Ba2SrTi3O9 (Cmmm), -3% biaxial strain in the (001) plane by GGA-PBEsol => energy relative to the unstrained cell 28.08 meV/atom, mean in-plane stress, positive in tension -12.80 GPa
LaIn3Si2 (P6/mmm) by GGA-PBEsol => volume 23.5 Å³/atom
Ga2InAlP4 (P3m1), P3m1 order with 20% unlike pairs by GFN1-xTB (tight binding) => energy relative to the P3m1 order with 40% unlike pairs -20.34 meV/atom
monoclinic Cr3Se4 (C2/m), +1% uniaxial strain along [010] by GGA-PBE => lattice constant a 13.29 Å, lattice constant b 3.710 Å, lattice constant c 6.415 Å, density 5.573 g/cm³, mean distance to the nearest neighbour 2.549 Å, shortest distance from Se to its first shell of neighbours 2.510 Å [measured: Cr3Se4 (C2/m): b = 3.607 Å (diffraction, on the paper's own axes); unstrained Cr3Se4 (monoclinic, NiAs-related, C2/m): density 5.818 g/cm³ (X-ray density, X-ray diffraction)]
MoReTe4 (P-6m2) by LDA => density of states at the Fermi level 0.700 states/eV per atom, largest spin moment on one atom 0.000 μB
Pr6IrNi6Ga16 (Fm-3m) by GGA-PBE => lattice constant a 12.76 Å
BiNiO3 (bismuth nickel oxide) (R3c), +4.5% biaxial strain in the (11-20) plane, other dimensions held by GGA-PBE => largest spin moment on one atom 0.677 μB, energy relative to the unstrained cell 32.42 meV/atom, mean in-plane stress, positive in tension 9.084 GPa [measured: unstrained BiNiO3 (P-1): ordered moment 1.76 μB (for Ni, 5 K, neutron powder diffraction)]
Mo7W (Im-3m), -3% uniaxial strain along [001] by GGA-PBEsol => volume 15.2 Å³/atom
Ti2CrN3 (Immm), -0.8% biaxial strain in the (001) plane by SevenNet-0 (machine-learned potential) => energy relative to the unstrained cell 1.214 meV/atom, mean in-plane stress, positive in tension -2.612 GPa
trigonal Se (P3121), +1% biaxial strain in the (0001) plane by LDA (remark: doubtful: it relaxed to a cell whose proportions differ from the given one's by over 8%) => electron effective mass 0.07 m_e
SnSiO4 (Cmmm) by GGA-PBEsol => volume 10.0 Å³/atom
In5Al3P4As4 (Cm) by GGA-PBEsol => lattice constant a 17.91 Å, lattice constant b 4.115 Å, lattice constant c 13.68 Å, density 4.542 g/cm³, mean distance to the nearest neighbour 2.473 Å, β of the conventional cell 128.5 °